crystal & symmetry & system & functional & cell volume per atom [Å3/atom] & experiment \\
\hline
ideal beta-cristobalite GeO2 & Fd-3m & - & DFT-PBE & 21 & GeO2 (P42/mnm): volume = 9.26 Å³/atom (diffraction) \\
In$_2$AlP$_2$As & P3m1, trigonal & - & MACE-MPA-0 (machine-learned potential) & 25 & - \\
Cd6SiGeO2 & Imm2 & - & DFT-PBE & 20 & - \\
SnGe & I-4m2 & -1% uniaxial strain along [110] & DFT (LDA) & 22 & - \\
PbSrTi$_2$O$_6$ & P4mm, tetragonal & +1.5% [110] uniaxial strain & PET-OMAD-S+D3(BJ) (machine-learned potential) & 12 & - \\
Ti2RuIrO8 & Cmm2 & - & SevenNet-0 (machine-learned potential) & 11 & - \\
CoNi$_2$Cu & P2/m, monoclinic & -1.6% [010] uniaxial strain & EAM (force field) & 11 & - \\
MnSe$_2$ & Pa$\bar{3}$, cubic & - & DFT-PBEsol & 16 & - \\